| Formula | Symmetry | Case | Method | Remark | Result | experiment |
|---|---|---|---|---|---|---|
| Ga7P2As3Sb2 | Cm | at 1 GPa | WC | - | mean atomic volume 23.4 Å³/atom | - |
| Ta6PdAu | P4/mmm | - | PBEsol | - | mean atomic volume 17.2 Å³/atom | - |
| cubic PbZrO3 | Pm-3m | - | SCAN+rVV10 | - | mean atomic volume 14.3 Å³/atom | PbZrO3 (Pbam): volume 14.27 Å³/atom (100 K, diffraction) |
| pentaniobium trisilicide (Nb5Si3) | I4/mcm | -2.4% (110) biaxial strain | HSE06 | - | DOS within ~0.4 eV of E_F 0.322 states/eV per atom | - |
| NaLiZnO2 | P3m1 | -3.6% uniaxial strain along [0001] | HSE06 | - | computed band-gap energy 3.44 eV | - |
| IrPd3 | Pm-3m | - | PET-OMat-S (machine-learned potential) | without LO-TO splitting | ω_max(Γ) 215 cm⁻¹ | - |
| Fe6InGe | P4/mmm | - | HSE06 | doubtful: it relaxed to a cell whose proportions differ from the given one's by over 8% | mean atomic volume 13.9 Å³/atom | - |
| CuPdTi2 | Pm | - | MACE-MPA-0 (machine-learned potential) | - | formation energy -0.30 eV per atom | - |
| Ge2As2Te5 | P-3m1 | uniaxial [0001] strain of +1.5%, laterally clamped | r2SCAN+rVV10 | - | mean nearest-neighbor separation 2.892 angstrom; minimum first-shell distance around As 2.832 angstrom; longest center-to-vertex distance in the As coordination polyhedron 3.024 angstrom | - |
| BaSbO3 | Pm-3m | at 2 GPa | r2SCAN | - | mean atomic volume 15.0 Å³/atom | - |
| Zr3VC3N | R3m | - | WC | - | DOS within ~0.2 eV of E_F 0.235 states/eV per atom | - |
| CrIr2 | Cmcm | - | PBEsol | - | formation energy -0.22 eV per atom | - |